Calculated properties

rock-salt strontium sulfide (space group Fm-3m), (001) in-plane biaxial strain of -0.75% by GW (G0W0 from PBE) → computed band-gap energy 3.83 eV; vs experiment: unstrained SrS (face-centred cubic, Fm-3m): band gap = 4.3 eV
YAuO2 (space group P63/mmc) by GLLB-SC → computed band-gap energy 4.72 eV
ordered Al0.25In0.75P (space group P-43m) by PW91 → computed band-gap energy 1.23 eV; vs experiment: Al0.25In0.75P (alloy, P63mc): band gap = 2.05 eV (nanostructure, 300 K, cathodoluminescence)
rock-salt lead selenide by DFT (LDA) (remark: doubtful: the gap is so narrow that the bands may be crossed or inverted) → computed band-gap energy 0.04 eV; vs experiment: band gap = 0.28 eV (cubic, direct)
zinc-blende cadmium selenide (space group F-43m) by hybrid DFT (HSE06) → computed band-gap energy 1.57 eV; vs experiment: band gap = 1.7 eV (zincblende, 300 K)
InBN2 (space group P-4m2), (001) in-plane biaxial strain of -1% by AM05 → computed band-gap energy 0.83 eV
TaNbC (space group P3m1) by BLYP+SOC → computed band-gap energy 0.00 eV
ordered Mg0.5Cd0.5S (space group P3m1), in the MgCdSe2 lattice by HSE06@PBE → computed band-gap energy 2.41 eV
hcp zinc (space group P63/mmc) by DFT (r2SCAN) → computed band-gap energy 0.00 eV; vs experiment: band gap = 0 eV (a metal, no gap)
rock-salt yttrium arsenide (space group Fm-3m) by DFT (r2SCAN) → computed band-gap energy 0.00 eV
ZnO (space group F-43m), at 6 GPa by HSE06@PBE → computed band-gap energy 2.55 eV; vs experiment: ZnO (zinc blende, F-43m) at ambient pressure: band gap = 3.27 eV
SnGeSi4 (space group I-4m2), +1.5% biaxial strain in the (001) plane by GW (G0W0 from PBE) → computed band-gap energy 0.66 eV